{"compound": "Ge₇C₃", "space_group": "Imm2, no. 44", "method": "GFN1-xTB (tight binding)", "volume per atom [Å³ per atom]": 16.9}
{"compound": "ZnO (zinc oxide)", "space_group": "F4̄3m, no. 216", "system": "at a pressure of 3 GPa", "method": "PET-MAD-S 1.6 (machine-learned potential)", "volume per atom [Å³ per atom]": 11.6, "experiment": "ZnO (P63mc) at ambient pressure: volume 11.90 Å³/atom (293 K, diffraction)"}
{"compound": "PtCu₅Al₂", "space_group": "R3̄m, no. 166", "system": "at a pressure of 4 GPa", "method": "r2SCAN", "volume per atom [Å³ per atom]": 12.3}
{"compound": "AlNi", "space_group": "R3̄m, no. 166", "method": "EAM (force field)", "remark": "doubtful: it relaxed to a cell whose proportions differ from the given one's by over 8%", "volume per atom [Å³ per atom]": 13.8, "experiment": "AlNi (Pm-3m): volume 11.96 Å³/atom (diffraction)"}
{"compound": "Ga₃Al₄P₂As₅", "space_group": "Cm, no. 8", "system": "(010) biaxial strain, ε = -3%", "method": "GFN1-xTB (tight binding)", "volume per atom [Å³ per atom]": 21.5}
{"compound": "beta-NaFeO2-type magnesium silicon nitride", "system": "(010) biaxial strain, ε = +3%", "method": "PBEsol", "volume per atom [Å³ per atom]": 11.0}
{"compound": "WReS₂Te₂", "space_group": "Pm, no. 6", "method": "LDA", "volume per atom [Å³ per atom]": 21.5}
{"compound": "L1₁-ordered CuPt", "method": "AM05", "volume per atom [Å³ per atom]": 13.3}